{"formula": "Cs3TeO4H", "sg": "P-43m", "xc": "AM05", "electron band mass [m_0]": 1.29}
{"formula": "BaPO3", "sg": "Fm-3m", "xc": "vdW-DF2", "remark": "without LO-TO splitting", "highest-frequency Γ mode without LO–TO splitting [cm⁻¹]": 521}
{"formula": "ordered ZnSn0.5Ge0.5P2", "sg": "I-4", "xc": "PET-MAD-S 1.6 (machine-learned potential)", "cell volume per atom [Å³/atom]": 21.3}
{"formula": "Ga4PAsSb2", "sg": "P-4m2", "xc": "SCAN+rVV10", "cell volume per atom [Å³/atom]": 24.8}
{"formula": "Ta2GaC MAX phase", "sg": "P63/mmc", "case": "[1-100] axis strained uniaxially by -1.2%", "xc": "OFR2", "density of states N(E) averaged over approximately EF ± 0.2 eV [states/eV per atom]": 0.374}
{"formula": "CuZnGe", "sg": "F-43m", "case": "fixed AuZnGe cell", "xc": "vdW-DF3-opt1", "lowest Γ-point phonon frequency excluding acoustic modes (imaginary reported as negative) [cm⁻¹]": 84.50}
{"formula": "Hf2Zr3VN6", "sg": "P-62m", "xc": "DFT (r2SCAN)", "density of states N(E) averaged over approximately EF ± 0.4 eV [states/eV per atom]": 0.274, "spin polarisation near the Fermi level [%]": -0.89, "maximum site-projected spin moment [μB]": 1.348}
{"formula": "Bi3O4Cl", "sg": "P4/mmm", "case": "on the lattice of Bi3O4Br", "xc": "DFT (LDA)", "lowest Γ-point phonon frequency excluding acoustic modes (imaginary reported as negative) [cm⁻¹]": 53.05, "one-third of the trace of the high-frequency dielectric tensor": 6.328, "directionally averaged long-wavelength refractive index": 2.515, "refractive index difference ne − no": -0.163}
{"formula": "BaAs3", "sg": "C2/m", "xc": "HISS+SOC", "remark": "doubtful", "calculated direct band gap [eV]": 0.427}
{"formula": "beta-BaZrP2O8", "xc": "hybrid DFT (HSE06)", "calculated E_gap [eV]": 5.76}
{"formula": "AgCd2GaSe4", "sg": "I-42m", "case": "on the lattice of AgCd2InSe4", "xc": "hybrid DFT (HSE06)", "calculated direct band gap [eV]": 1.303, "measured": "unstrained AgCd2GaSe4 (Pmn21): band gap = 1.7 eV (293 K, optical absorption edge)"}
{"formula": "CdHgMn2Te4", "sg": "P3m1", "xc": "hybrid DFT (HSE06)", "remark": "not the ground state", "net magnetic moment μ [Bohr magnetons per atom]": 1.25}
{"formula": "CsLi2TeI", "sg": "I4mm", "xc": "DFT (PBEsol)", "formation energy [eV per atom]": -1.25}
{"formula": "ordered Ti2Mo0.5W0.5C2", "sg": "Pm", "xc": "TM", "density of states N(E) averaged over approximately EF ± 0.4 eV [states/eV per atom]": 0.389}
{"formula": "ordered Na1.5Li0.5Te", "sg": "P-4m2", "xc": "DFT (PBEsol)", "static dielectric constant": 8.6}
{"formula": "ordered Mg0.4Cd0.2Zn0.4S", "sg": "I-4m2", "xc": "hybrid DFT (HSE06)", "calculated E_gap [eV]": 3.25}
{"formula": "ordered Ge0.5Si3.5C", "sg": "R3m", "case": "at 6 GPa", "xc": "DFT (PBEsol)", "remark": "without LO-TO splitting", "highest-frequency Γ mode without LO–TO splitting [cm⁻¹]": 772}
{"formula": "Y2AlN3", "sg": "Immm", "xc": "DFT (r2SCAN)", "a [Å]": 3.249, "lattice constant b [Å]": 4.815, "c-axis length [Å]": 9.771, "density [g/cm^3]": 5.362, "⟨dNN⟩ [Å]": 2.231, "average bond length from Al to its 6 closest atoms [Å]": 2.249}
{"formula": "Sr4CoAu", "sg": "P4/mmm", "xc": "PBEsol+SOC", "density of states N(E) averaged over approximately EF ± 0.2 eV [states/eV per atom]": 1.283, "maximum site-projected spin moment [μB]": 1.175, "magnitude of the largest atomic orbital magnetic moment [μB]": 0.213}
{"formula": "Al2SnSe", "sg": "I-42d", "case": "+3% (110) biaxial strain", "xc": "DFT (PBEsol)", "remark": "doubtful", "one-third of the trace of the high-frequency dielectric tensor": 14.34, "directionally averaged long-wavelength refractive index": 3.787}
{"formula": "TaOsRh2", "sg": "P4/mmm", "xc": "DFT (LDA)", "density of states N(E) averaged over approximately EF ± 0.2 eV [states/eV per atom]": 0.720, "Fermi-surface average of vF [10⁵ m/s]": 4.988}
{"formula": "Pb3GeO8", "sg": "R-3", "xc": "hybrid DFT (HSE06)", "calculated E_gap [eV]": 0.41}
{"formula": "Al2SnS", "sg": "I-42d", "xc": "DFT (r2SCAN)", "cell volume per atom [Å³/atom]": 24.8}
{"formula": "Ta3HfW2", "sg": "P4/mmm", "xc": "PET-OMat-S (machine-learned potential)", "cell volume per atom [Å³/atom]": 18.1}